First-principles data

HfCr2 (space group Fd-3m) by r2SCAN -> shear modulus 68 GPa, Young's modulus E 150 GPa
BaCu2Te2 (space group Pnma) by HSE06+D3 -> magnetic moment per atom 0.00 Bohr magnetons per atom
FeAl12 (space group Im-3) by PBEsol+DMFT at 600 K with a fixed double counting, paramagnetic -> gap in the paramagnetic DMFT spectral function 0.0 eV, ratio of the DMFT effective mass to the band mass 1.11, γ per formula unit (DMFT) 11.2 mJ/(mol K²), maximum DMFT instantaneous local moment √⟨m_z²⟩ 1.75 μB, largest long-lived local moment along one axis in paramagnetic DMFT 0.18 μB
Co10Ge3O16 (space group R-3m) by r2SCAN+U -> bulk modulus B0 182 GPa
KNaSO4 (space group P3m1) by r2SCAN -> density 2.72 g cm⁻³, energy above the lowest-energy combination of other phases 14 meV/atom, crystal binding energy relative to isolated atoms 4.32 eV per atom
ZrAl2Ge (space group I4/mmm) by OFR2 -> ΔEf -0.47 eV per atom
Ti6GaSb (space group Pm-3) by PBEsol -> electrical resistivity at 300 K 100.3 micro-ohm cm
Na2WO4 (space group Fd-3m) by the RPA on the volume (on PBEsol's orbitals) -> RPA equilibrium volume 13.43 Å³ per atom [measured: volume = 13.59 Å³/atom (298 K, diffraction)]
TiTa2Fe8Al (space group P3m1), (10-11) slab by r2SCAN -> γ_surf 2.64 J m-2
NaTl2ScF6 (space group Fm-3m) by r2SCAN -> bulk modulus B0 49 GPa
Y2MgSe4 (space group Fd-3m) by r2SCAN -> bulk modulus B0 56 GPa
AuGaSe2 (space group I-42d) by the RPA on the volume (on r2SCAN's orbitals) -> RPA equilibrium volume 24.16 Å³ per atom